Task: estimate the HSE06 result for CuGaTeSe (Cc).
Answer: computed direct gap E_g^dir 1.36 eV, computed band gap including spin-orbit coupling 1.22 eV and computed minimum vertical band gap in the presence of SOC 1.22 eV
Experiment gives CuGaTeSe (I-42d) a band gap of 1.5 eV (film, optical transmittance and reflectance) and a band gap of 1.4 eV (film, optical transmittance and reflectance).